Calculated properties

CsO2Sb (space group C2/c, No. 15) by HSE06 (remark: doubtful: two programs disagree under PBEsol) → lattice constant b 10.29 Å; vs measured: a = 8.102, b = 9.772, c = 5.576 Å (single crystal, 293 K, single-crystal X-ray diffraction, on the paper's own axes)
Co4CuAgAl2 (space group Cmmm), +3% biaxial strain in the (001) plane by r2SCAN (remark: doubtful: two programs disagree under PBEsol) → lattice constant b 7.409 Å
AuBa2Pt (space group Amm2, No. 38), at 1.5 GPa by r2SCAN (remark: doubtful: two programs disagree under PBEsol) → lattice constant b 4.382 Å, longest distance from Pt to its first shell of neighbours 3.369 Å
F6NO2Pt (space group Cmmm, No. 65), at 1.5 GPa by r²SCAN+D3(BJ) → lattice constant b 6.816 Å, lattice constant c 5.486 Å, density 4.906 g/cm³, mean distance to the nearest neighbour 1.658 Å, shortest distance from F to its first shell of neighbours 1.882 Å, longest distance from F to its first shell of neighbours 1.899 Å
InZn2 (space group Cmcm, No. 63) by PBEsol (remark: doubtful) → lattice constant b 12.72 Å
BeHF (space group I212121) by r2SCAN → lattice constant b 4.510 Å, lattice constant c 6.799 Å, density 1.549 g/cm³, mean distance to the nearest neighbour 1.474 Å, mean distance from Be to its 4 nearest neighbours 1.492 Å
plumbic oxide (space group C2/m, No. 12), at 3 GPa by r2SCAN → lattice constant b 3.397 Å, lattice constant c 4.768 Å, density 9.611 g/cm³, mean distance to the nearest neighbour 2.145 Å, shortest distance from Pb to its first shell of neighbours 2.130 Å, longest distance from Pb to its first shell of neighbours 2.236 Å; vs measured: PbO2 (P42/mnm) at ambient pressure: density 9.37 g/cm³ (298 K)
F2NiO2 (space group P-1, No. 2) by r²SCAN+rVV10 → lattice constant b 4.884 Å, lattice constant c 5.289 Å, density 3.973 g/cm³, mean distance to the nearest neighbour 1.602 Å, shortest distance from F to its first shell of neighbours 1.818 Å, longest distance from F to its first shell of neighbours 1.950 Å